Computed values

With DFT (PBEsol), we obtain for LaF3 [Pm-3m] an average volume per atom of 25 A^3/atom. In experiments on LaF3 (P-3c1), the volume is 13.69 Å³/atom (diffraction).
With DFT (PBEsol), we obtain for C4 Hf3 Nb1 [Pm3̄m, cubic] an average volume per atom of 12 A^3/atom.